First-principles data

Calculations on silicon phosphide in Pnnm, no. 58 with HSE06 yield a theoretical VBM–CBM gap of 1.36 eV. As measured, SiP (Cmc21) has a band gap of 1.71 eV.
With HISS, we obtain for the (110) surface of RuNbO4 in I41md (4.8 Å film) a theoretical VBM–CBM gap of 3.24 eV.
Calculations on a (1 0 0)-oriented surface of TaWAu in P4/nmm, no. 129 (film thickness 4.9 Å) with HSE06 yield a theoretical VBM–CBM gap of 0.00 eV.
With r²SCAN+rVV10, we obtain for a two-dimensional crystal of TiMnS4 in P2/m, no. 10 (1L nanosheet) (remark: doubtful: the gap is so narrow that the bands may be crossed or inverted) a theoretical VBM–CBM gap of 0.14 eV.